Simulation summary

formula & symmetry & functional & remark & result & observed \\
\hline
Nb$_{4}$AlGeC$_{2}$ & P-6m2 & DFT (r2SCAN) & - & formation energy from the elements -0.58 eV/atom & - \\
Ba$_{2}$PdSiC$_{6}$ & P-6m2 & r2SCAN, from the optical spectrum & - & intraband plasma frequency 3.66 eV & - \\
BPN$_{2}$ & Pmn2$_{1}$ & hybrid DFT (HSE06) & - & atomic volume 9.1 Å3/atom & - \\
AgAlSnS$_{4}$ & I-4 & at 0 K, r2SCAN+rVV10 & - & max. clamped EO coefficient r$_{ij}$ 4.44 pm/V; largest n³r at constant strain 58.7 pm/V; constant-strain n³r normalised by the permittivity along the field for the most favourable direction 7.36 pm/V & - \\
Sr$_{2}$Pt$_{2}$Be & Immm & DFT (r2SCAN) & - & atomic volume 22.3 Å3/atom & - \\
YSiB & P-6m2 & r2SCAN, fully quasi-harmonic & - & orientationally averaged coefficient of linear thermal expansion α$_{L}$ at 300 K from fully quasiharmonic r²SCAN calculations 8.6 ppm/K & - \\
yttrium tritelluride & Cmcm & DFT (PBEsol) & - & ω$_{ln}$ 11.9 meV; λ$_{L}$ (clean limit) 39 nm; ξ$_{0}$ (clean limit) 12623 nm; electron–phonon coupling constant times mean square phonon energy 62 meV² & - \\
hafnium carbodiimide & Pbcn & DFT (r2SCAN) & - & high-frequency relative permittivity 4.11; frequency of the lowest-lying optic mode at the zone centre 60 cm^-1; max. Gamma-point phonon frequency (incl. LO/TO splitting) 2312 cm^-1; mean infrared-active phonon frequency 237 cm^-1 & - \\
LuCuZnS$_{3}$ & R3m & DFT (r2SCAN) & - & ρ 5.33 g/cm³; energy relative to competing phases 35 meV atom⁻¹; atomization energy per atom 4.42 eV/atom & - \\
SbBr3 & R-3c & r2SCAN+rVV10 & - & formation energy from the elements -0.61 eV/atom & SbBr3 (phase not stated): formation enthalpy -62.1 kcal/mol (298 K) \\
GaTeI & Pnnm & r2SCAN+rVV10 & - & hole effective mass in the heaviest direction 39.18 mₑ; energy separation between the highest and second-highest valence bands at the VBM k-point 0.01 eV; closest approach in energy of the next band to the lowest conduction band in the vicinity of the CBM 0.00 eV; smallest energy separation to the next band among states near the valence band maximum 0.00 eV & - \\
GaSbO3 & Pc & DFT (r2SCAN) & - & electronic part of the relative permittivity at the r²SCAN level 4.28 & - \\
Nb$_{2}$V$_{3}$Ga & P6$_{3}$/mmc & DFT (r2SCAN) & - & formation energy from the elements -0.19 eV/atom & - \\
AsTeBr & C2/m & r2SCAN+rVV10 & - & hole effective mass in the heaviest direction 2.57 mₑ; energy separation between the highest and second-highest valence bands at the VBM k-point 0.97 eV; closest approach in energy of the next band to the lowest conduction band in the vicinity of the CBM 1.23 eV; smallest energy separation to the next band among states near the valence band maximum 0.73 eV; max(⟨m$_{e}$*⟩, ⟨m$_{h}$*⟩) 0.70 mₑ; electron vs. hole anisotropy contrast 11.2 & - \\
Sc2AsSe & R-3m & phonons alone in r2SCAN, at 300 K & - & electron mean free path λ at 300 K (r2SCAN) 8.1 nm & - \\
BaMg$_{3}$In$_{2}$ & P6/mmm & DFT (r2SCAN) & - & energy relative to competing phases 77 meV atom⁻¹; DOS(E$_{F}$) 0.45 per eV per atom & - \\
YbGa & Pm-3m & DFT (PBE) & - & atomic volume 23.3 Å3/atom & YbGa (P4/mmm): volume 22.97 Å³/atom (diffraction) \\
NaPd$_{3}$Tl$_{5}$ & P6/mmm & DFT (r2SCAN) & - & min. optical phonon freq. 28 cm^-1; highest Γ-point phonon frequency without LO–TO splitting 197 cm^-1; Na vibrational wavenumber (in phase with its own images) 80 cm^-1 & - \\
Ba$_{8}$Zr$_{3}$O$_{14}$ & P2/c & DFT (r2SCAN) & - & net magnetization 0.00 μB/atom & - \\
RaHI & P4/nmm & DD-r2SCANH with spin-orbit coupling & - & calculated band-gap energy 4.61 eV & - \\
MgCN2 & R-3m & G0W0 with the Bethe-Salpeter equation (from r2SCAN) & estimated for the indirect exciton, with the direct one at 6.15 eV & calculated optical gap E$_{opt}$ from G_0W_0 plus the Bethe-Salpeter equation 5.64 eV & - \\
AlPS4 & I222 & DFT (r2SCAN) & - & electron effective mass for density of states calculations 1.09 mₑ; electron effective mass along the lightest direction (r2SCAN) 0.68 mₑ; electron effective mass in the heaviest direction 2.04 mₑ; energy of the next band above the CBM at the same k-point, relative to the CBM 1.48 eV; valence-band DOS effective mass 3.00 mₑ; effective hole mass m$_{h}$* along the direction of smallest mass 1.30 mₑ & - \\
RbAlSi2Te6 & P1 & hybrid DFT (HSE06) & - & calculated band-gap energy 2.18 eV & - \\
Rb$_{6}$Na$_{2}$Sb$_{2}$S$_{9}$ & P-3m1 & DD-r2SCANH with spin-orbit coupling & - & bandgap difference (lowest direct − fundamental, DD-r2SCANH) 0.00 eV & - \\